Simulation summary

r²SCAN gives orthorhombic Cu3Al [Pmmn] an electronic density of states near the Fermi level (within about 0.2 eV) of 0.307 states/eV per atom.

GGA-PBEsol predicts that the point defect Mn_W (site 1 of 2) in hexagonal tungsten mononitride (WN) [P6_3/mmc] (1 of 16 replaced) (remark: doubtful) has an energy of substitution of -0.24 eV.

RPBE gives cubic Zn3Pb [Pm-3m] a bulk modulus K of 52 GPa.

GGA-PBE predicts that Se substituting for As (next to 4 In) in In3Ga3P4As2 [P3m1] (1 in 6) has an energy of substitution of -0.10 eV.

WC predicts that the (11-20) surface of CdZnS2 [P3m1] (3.9 Å film) has a surface energy γ of 0.41 J m-2.

PET-OMat-S (machine-learned potential) gives Sb substituting for Pb (site 3 of 3) in Pb3ZrTi2O9 [P4mm] (1 in 6) an energy of substitution of 1.15 eV.

As measured, undoped MgSe (zincblende, F-43m) has a band gap of 4.0 eV. GGA-PBEsol predicts that the point defect P_Se in zinc blende magnesium selenide [F-43m] (1 of 16 replaced) has a calculated largest gap near E_F of 2.164 eV and a calculated E_LUMO − E_HOMO of 0.000 eV.

GGA-PBE predicts that the point defect V_Al (q = 0) in trigonal Ti3AlN4 [P3m1] (periodic cell with 32 atoms) has an electronic density of states near the Fermi level (within about 0.4 eV) of 0.429 states/eV per atom.

Measurements on CdAl2O4 (Fd-3m) find a formation enthalpy of -1917 kJ/mol (298 K, Kubaschewski's thermochemical tables). GGA-PBE gives spinel cadmium aluminum oxide [Fd-3m] a heat of formation of -2.44 eV atom⁻¹.

rSCAN predicts that the point defect O_N (next to 5 Ti and 1 Zr) in orthorhombic ordered Zr0.25Ti0.75N [Cmmm] (1 of 16 replaced) (remark: doubtful: it includes the strain energy of another functional's geometry) has an energy of substitution of -1.77 eV.

GGA-PBEsol gives the point defect Zr_Y in rhombohedral GdYPt2Bi2 [R3m] (1 of 4 replaced) an energy of substitution of 1.05 eV.

MACE-MPA-0 (machine-learned potential) gives cubic ordered InSb0.25P0.75 [P-43m] a heat of formation of -0.17 eV atom⁻¹.

GGA-PBE predicts that the (11-20) face of hexagonal HfVN2 [P-6m2] (8.8 Å thick layer) has an electronic density of states near the Fermi level (within about 0.2 eV) of 0.529 states/eV per atom.

LDA predicts that the (11-20) face of hexagonal ScBC [P6_3/mmc] (4.4 Å thick layer) has a calculated VBM–CBM gap of 0.00 eV.

GGA-PBEsol predicts that the point defect Ta_Hf in cubic HfFe2 [Fd-3m] (1 of 8 replaced) has a cell parameter a of 6.865 angstrom, an average distance from the dopant site to its 16 nearest neighbors of 2.863 angstrom and a relative change in volume per atom of -0.852 %.

GGA-PBE predicts that the point defect V_As (q = 0) (site 2 of 2) in trigonal Ga3SbAs2 [P3m1] (periodic cell with 24 atoms) has a mean outward NN displacement Δr around the defect of -0.317 angstrom and a maximum change in position of a host atom of 1.141 angstrom.

PET-OMat-S (machine-learned potential) predicts that N substituting for C (next to 4 Si) in WSiC2 [P3m1] (under -0.5% of biaxial strain in the (0001) plane (on the ordered crystal's own axes), 1 in 16) has an energy of substitution of -1.62 eV.

r²SCAN gives trigonal Pb3HfZrTiO9 [P3m1] a direction-averaged hole mass m_h (harmonic mean) of 0.693 m0.

HSE06@PBE predicts that a two-dimensional structure of monoclinic BiSbTe3 [P2_1/m] (2L) has a calculated direct band gap of 0.743 eV.

Experiment gives bulk CsI3 (Pnma) a band gap of 1.79 eV (single crystal). HSE gives the (001) surface of CsI3 [Pnma] (15.7 Å film) a calculated direct band gap of 2.852 eV.

GGA-PBEsol predicts that the (0001) face of hcp zinc metal (20.9 Å thick layer) has an electronic density of states near the Fermi level (within about 0.2 eV) of 0.190 states/eV per atom.

GGA-PBEsol predicts that cubic spinel cadmium indium oxide (remark: doubtful) has a static dielectric constant κ of 11.1.

Measurements on Al (Fm-3m) find a volume of 16.60 Å³/atom (diffraction). GGA-PBE predicts that face-centered cubic aluminium has a volume per atom of 16.4 Å³ per atom.

PBE+D3(BJ) predicts that a sheet of SnMoS4 [Pmmn] (1 layer) has a heat of formation of -0.35 eV atom⁻¹.

GGA-PBEsol gives the (311) face of cubic strontium (Sr) [Im-3m] (9.4 Å thick layer) an average distance from each atom to its closest neighbor of 3.926 angstrom, a z_max − z_min of the slab's atomic positions of 8.281 angstrom and a minimum atomic pair distance r_min of 3.893 angstrom.

HSE06@PBE predicts that the (11-20) surface of Sn2GeSeTe2 [P3m1] (4.3 Å film) has an electron affinity of 3.66 eV.

GGA-PBE predicts that the (110) surface of NiAg [Pm-3m] (17.0 Å film) has a magnetization M of 0.16 μB per atom.

LDA predicts that hexagonal argentous oxide has an electronic density of states near the Fermi level (within about 0.4 eV) of 0.564 states/eV per atom.

GGA-PBEsol predicts that TeSe [C2] has a volume per atom of 27.9 Å³ per atom.

HSE predicts that the (11-20) face of hexagonal-diamond germanium (H-capped slab of thickness 8.0 Å) has a calculated VBM–CBM gap of 2.09 eV.

r²SCAN gives tetragonal Sr2ZrRuO6 [I4/m] an electronic density of states near the Fermi level (within about 0.4 eV) of 0.253 states/eV per atom, an electron spin polarization in an energy window around E_F of -99.69 % and a maximum atom-resolved spin moment of 1.462 Bohr magnetons.

vdW-DF-C09 gives a two-dimensional structure of monoclinic ordered W0.5Mo0.5SeTe [Cm] (1-layer-thick film) an electron affinity of 3.72 eV.